Au3Bi2KRb2 (#166)
functional: vdW-DF-cx
direction-averaged hole mass m_h (harmonic mean): 0.415 m_0

CuIrSrZn (#160), -0.5% [1-100] uniaxial strain
functional: PBEsol
D(E) averaged from about 0.2 eV below to about 0.2 eV above E_F: 0.449 states/eV per atom
mean Fermi speed: 4.779 10⁵ m/s
strain energy E_s: 0.218 meV/atom
uniaxial tensile stress (negative in compression): -0.687 GPa

AlInSb2 (#31)
functional: PBEsol
remark: without LO-TO splitting
top zone-centre optical mode: 304 1/cm

BiScSb2S6 (R3m)
functional: r2SCAN+D3(BJ)
remark: without LO-TO splitting
top zone-centre optical mode: 328 1/cm

BiIn2PdSn (#156)
functional: r²SCAN
remark: without LO-TO splitting
top zone-centre optical mode: 159 1/cm

InAlP2 (I-42d), -3% biaxial strain in the (001) plane
functional: PBEsol
calculated band gap: 1.48 eV
measured: In0.5Al0.5P (zincblende random alloy, F-43m): smallest direct gap = 2.6 eV (film, low-temperature optical absorption)

Ba2O6SnTi (#38)
functional: AM05
remark: doubtful: it includes the strain energy of another functional's geometry
formation energy per atom: -2.72 eV per atom

B2NP (#122)
functional: SOGGA11
lowest optical-branch frequency at the BZ center (negative for an imaginary mode): 391.9 1/cm
orientationally averaged electronic relative permittivity ε_r,∞: 7.963
directionally averaged long-wavelength refractive index: 2.822
birefringence (n_e − n_o): -0.011